Calculated properties

## TiRu₃C (Pm3̄m, cubic)
SOGGA results
bulk modulus B0: 303 GPa

## Mg3Zr (Cmmm)
PET-OMat-S (machine-learned potential) results
V/N: 22 Å³/atom

## NaTe (Pbam)
SevenNet-l3i5 (machine-learned potential) results
V/N: 30 Å³/atom

## Cs₂VF₄ (I4/mmm, tetragonal)
hybrid DFT (HSE06) results
net magnetization: 0.0 μB per atom

## CdV2O6 (Amm2)
DFT (PBEsol) results
conduction-band effective mass: 1.45 m₀

## LaYMn2Fe2P4 (C222)
rev-vdW-DF2 results
calculated electronic band gap: 0.0 eV

## monoclinic aluminum niobate, [010] axis strained uniaxially by +3%
r2SCAN+D3(BJ) results
average high-frequency dielectric constant: 3.930
polarization-averaged long-wavelength refractive index: 1.982

## YTa2Si2C (P4/mmm)
SCAN+rVV10 results
E_f: -0.6 eV atom⁻¹

## 1T-hafnium disulfide, ε = -4.5% along [112̄0], all other strain components zero
HSE06+D3(BJ) results
calculated electronic band gap: 1.3 eV
observed: unstrained HfS2 (1T layered, P-3m1): band gap 2.0 eV

## Ta₃NbCo₄Ge₄ (P4̄3m, cubic)
DFT (r2SCAN) results
average high-frequency dielectric constant: 18.74
polarization-averaged long-wavelength refractive index: 4.329
linear birefringence (e-ray index minus o-ray index): 0.000

## stannite-type CZTSe, (110) biaxial strain, ε = +2%
GAM results
lowest zone-centre optic mode frequency (negative when imaginary): 51.20 cm-1

## La₂O (P6₃mc, hexagonal)
MACE-MPA-0 (machine-learned potential) results
isotropic shear modulus μ (Hill approximation): 14.37 GPa
E_Hill: 39.34 GPa
elastic tensor component C11: 80.94 GPa
elastic tensor component C12: 33.17 GPa
elastic tensor component C13: 30.65 GPa
elastic tensor component C33: 100.2 GPa

## SrPt₂B₂C (I4/mmm, tetragonal)
DFT (PBEsol) results
E_f: -0.5 eV atom⁻¹

## SrPtO₃ (Cmcm, orthorhombic)
MACE-MPA-0 (machine-learned potential) results
remark: without LO-TO splitting
highest-frequency Γ mode without LO–TO splitting: 531 cm-1

## VMoIrAu (Pmmm, orthorhombic), at the lattice parameters of VMoIrRh
hybrid DFT (HSE06) results
D(E) averaged from about 0.2 eV below to about 0.2 eV above EF: 0.453 states/eV per atom
average vF: 5.134 10⁵ m/s

## Ti₃C₂N (Immm, orthorhombic)
hybrid DFT (HSE06) results
D(E) averaged from about 0.4 eV below to about 0.4 eV above EF: 0.198 states/eV per atom

## Mg₂Hg₃S₄Se (R3m, rhombohedral)
DFT (LDA) results
V/N: 24 Å³/atom

## ZnAl (R-3m)
WC results
remark: doubtful
average vF: 11.50 10⁵ m/s

## RuC₂ (Immm, orthorhombic)
TM results
D(E) averaged from about 0.4 eV below to about 0.4 eV above EF: 0.255 states/eV per atom

## W₃VC₂Si₂ (P3m1, trigonal)
DFT (PBEsol) results
remark: without LO-TO splitting
highest-frequency Γ mode without LO–TO splitting: 646 cm-1

## Cu₂CaGeS₄ (I4̄2m, tetragonal)
PET-OMAD-S (machine-learned potential) results
remark: without LO-TO splitting
highest-frequency Γ mode without LO–TO splitting: 387 cm-1

## MgHgS₂ (R3̄m, rhombohedral), 4 GPa
DFT (PBEsol) results
V/N: 22 Å³/atom

## Al₄NAs₂Sb (I4̄, tetragonal)
BEEF-vdW results
remark: without LO-TO splitting
highest-frequency Γ mode without LO–TO splitting: 533 cm-1

## YCuTe₂ (P2/m, monoclinic)
M05 results
calculated lowest direct band-gap energy E_dir: 1.950 eV